Computed values

Measurements on undoped AgAlS2 (chalcopyrite, I-42d) find a band gap of 3.13 eV. Within DFT-HSE06, a tin atom occupying a sulfur lattice site in chalcopyrite silver thioaluminate (x_Sn = 25%) is found to have a calculated widest DOS gap near the Fermi level EF of 1.146 eV and a calculated HOMO-LUMO energy gap ΔEHL of 1.146 eV.

Within DFT-PBEsol, BaYPd2Ga2 (P-3m1) is found to have an average volume per atom of 23 Å³ per atom.

MnCo5 (P4/mmm) was studied in DFT (LDA) (remark: doubtful), where its calculated band gap Eg equals 0.0 eV.

A neutral rhodium-on-magnesium antisite defect (site 2 of 2) in Mg2FeRh4Ge (P4/mmm) (32-atom simulation cell) was studied in DFT-r2SCAN, where its N(E) within ~0.4 eV of EF equals 0.341 states/eV per atom, its spin polarization near EF equals -15.98 %, its total spin moment ms of the cell equals 20.5 μ_B and its maximum local spin moment equals 3.556 μ_B.

Within DFT-PBEsol, Mn substituting for V (next to 12 Co) in V3Co7 (C2/m) (1 in 9) is found to have a N(E) within ~0.4 eV of EF of 1.120 states/eV per atom, a spin polarization near EF of 8.72 %, a total spin moment ms of the cell of 2.681 μ_B and a maximum local spin moment of 2.252 μ_B.

Within DFT (LDA), the (001) facet of PtNiSi (P4/nmm) (12.0 Å slab) is found to have a workfunction of 5.1 eV.

Within MACE-MPA-0 (machine-learned potential), a neutral Sn vacancy in CaSnN2 (R-3m) (28-atom cell, from the pure elements) is found to have an energy of formation of 4.3 eV.

The (100) facet of Cr2As (P4/nmm) (7.0 Å slab) was studied in DFT (LDA), where its net magnetization equals 0.7 Bohr magnetons per atom.

Within DFT-HSE06, Na substituting for Hg in AgCuHgGeTe4 (I-4) (1 in 5) is found to have a calculated widest DOS gap near the Fermi level EF of 0.465 eV and a calculated HOMO-LUMO energy gap ΔEHL of 0.000 eV.

Within AM05, MnFe4 (Fmmm) is found to have a net magnetization of 1.9 Bohr magnetons per atom.

The (11-20) facet of Ti2CuAl4 (R3m) (7.0 Å slab) was studied in DFT-PBEsol, where its N(E) within ~0.2 eV of EF equals 0.835 states/eV per atom.

Within DFT-r2SCAN, a niobium atom occupying a titanium lattice site in HfTiV2Ge2 (I4mm) (on 1 of 5 sublattice sites) is found to have a N(E) within ~0.4 eV of EF of 0.503 states/eV per atom.

NiPt (P3m1) was studied in DFT-PBEsol, where its average volume per atom equals 13 Å³ per atom.

Within DFT-PBEsol, a tantalum atom occupying a scandium lattice site in rock-salt scandium(III) nitride (Fm-3m) (on 1 of 16 sublattice sites) is found to have a N(E) within ~0.4 eV of EF of 0.115 states/eV per atom.

InSbTe2 (R-3m) was studied in DFT-PBEsol, where its Hill shear modulus equals 22.74 GPa, its Hill-averaged Young's modulus equals 57.31 GPa, its elastic constant C11 equals 73.38 GPa, its elastic constant C12 equals 22.21 GPa and its elastic constant C13 equals 30.91 GPa.

Within SOGGA11, a titanium atom occupying a niobium lattice site in Cu3Nb2O8 (P-1) (on 1 of 4 sublattice sites) (remark: not the ground state; doubtful: the moment doesn't fit the electron count, so bands are partly filled on this k-mesh) is found to have a total spin moment ms of the cell of 2.645 μ_B and a maximum local spin moment of 0.526 μ_B.

Within DFT-PBEsol, the neutral indium vacancy (site 1 of 7) in In7PAs4Sb2 (R3m) (42-atom host supercell, chemical potentials taken from the elemental phases) (remark: doubtful: it relaxed to a cell whose proportions differ from the given one's by over 8%) is found to have an energy of formation of 3.3 eV.

Within DFT-HSE06, Cl substituting for C in Hf4GaGeC2 (P-6m2) (1 in 8) is found to have a substitutional energy of 2.8 eV.

Within DFT-PBEsol, Mo substituting for Hf in Hf2Ni9As (P4/mmm) (1 in 8) is found to have a N(E) within ~0.4 eV of EF of 0.541 states/eV per atom.

An indium atom occupying a germanium lattice site in Hf5Ge3 (P63/mcm) (on 1 of 12 sublattice sites) was studied in DFT-HSE06, where its N(E) within ~0.4 eV of EF equals 0.370 states/eV per atom.

A germanium atom occupying a lead lattice site in a sheet of PbFAt (on 1 of 8 sublattice sites) was studied in DFT-HSE06, where its calculated widest DOS gap near the Fermi level EF equals 2.232 eV and its calculated HOMO-LUMO energy gap ΔEHL equals 2.232 eV.

In experiments on Li2O (Fm-3m), the formation enthalpy is -596 kJ/mol (298 K). Li2O (Fm-3m) was studied in PBEsol+D3(BJ) (remark: doubtful: it includes the strain energy of another functional's geometry), where its E_form equals -2.0 eV/atom.

When Ca3Co2O6 (R-3c) is measured, the band gap is 1.55 eV (film, 100 nm, optical absorption). Within DFT-HSE06, Ca3Co2O6 (R-3c) (remark: doubtful) is found to have a calculated widest DOS gap near the Fermi level EF of 2.199 eV.

Within PBEsol+DMFT, the (010) facet of TiAl5 (Cmmm) (12.5 Å slab) is found to have a largest screened d-shell local moment in the paramagnetic phase of 0.119 μ_B, a largest equal-time local magnetic moment of any d shell of 1.665 μ_B and a quasi-particle mass in units of the bare band mass of 1.066.